First-principles data

RuPtCuAl3 [I4/mmm] by HISS => mean density of states in a window of roughly ±0.4 eV centred on E$_{F}$ 0.171 states/eV per atom
C$_{2}$TaTi [P4mm, No. 99] by MS2 => mean density of states in a window of roughly ±0.4 eV centred on E$_{F}$ 0.276 states/eV per atom
CrNi$_{2}$Pd [P4/mmm, No. 123] by PBEsol => mean density of states in a window of roughly ±0.4 eV centred on E$_{F}$ 1.237 states/eV per atom, degree of spin polarisation around E$_{F}$ 64.39 %, maximum zone-centre vibrational frequency of the computational cell 291.4 cm-1, largest local magnetic moment (spin contribution) 2.330 μB
In$_{2}$Sc$_{3}$Sn [P4/mmm, No. 123] by LDA => mean density of states in a window of roughly ±0.4 eV centred on E$_{F}$ 0.973 states/eV per atom
La$_{4}$O$_{8}$Pt$_{3}$ [I4/mmm, No. 139] by r2SCAN => mean density of states in a window of roughly ±0.4 eV centred on E$_{F}$ 0.162 states/eV per atom
magnesiocoulsonite (MgO$_{4}$V$_{2}$), (001) in-plane biaxial strain of +3% by r2SCAN+D3(BJ)-ATM (remark: not the ground state) => mean density of states in a window of roughly ±0.4 eV centred on E$_{F}$ 0.371 states/eV per atom, degree of spin polarisation around E$_{F}$ 99.48 %, largest local magnetic moment (spin contribution) 1.640 μB, strain energy E$_{s}$ 0.815 meV per atom, mean in-plane normal stress in the tension-positive convention 1.573 GPa [lab value: MgO4V2 (Fd-3m): ordered moment = 0.47 μB (for V, the component along c, at a low temperature, by neutron diffraction, on a single crystal)]
Co$_{4}$CuNi$_{4}$Ru [P2/m, No. 10] by PBEsol => mean density of states in a window of roughly ±0.4 eV centred on E$_{F}$ 1.214 states/eV per atom, degree of spin polarisation around E$_{F}$ -41.63 %, Voigt–Reuss–Hill shear modulus 109.4 GPa, Hill-averaged Young's modulus 284.2 GPa, maximum zone-centre vibrational frequency of the computational cell 321.4 cm-1, largest local magnetic moment (spin contribution) 1.676 μB
AsBi$_{3}$Sn$_{2}$Zn$_{2}$ [C2, No. 5] by r2SCAN+D3(BJ)+SOC => mean density of states in a window of roughly ±0.4 eV centred on E$_{F}$ 0.106 states/eV per atom
CdHgSe$_{2}$Te$_{4}$Zn$_{4}$ [P2, No. 3] by WC => mean density of states in a window of roughly ±0.4 eV centred on E$_{F}$ 0.064 states/eV per atom
BaLaPd6Au4 [Immm] by HSE06 => mean density of states in a window of roughly ±0.4 eV centred on E$_{F}$ 0.252 states/eV per atom
InSiSr$_{2}$ [C2, No. 5] by r2SCAN+SOC => mean density of states in a window of roughly ±0.4 eV centred on E$_{F}$ 0.373 states/eV per atom
Ca2RuZn3 [R-3m] by PBEsol => mean density of states in a window of roughly ±0.4 eV centred on E$_{F}$ 0.507 states/eV per atom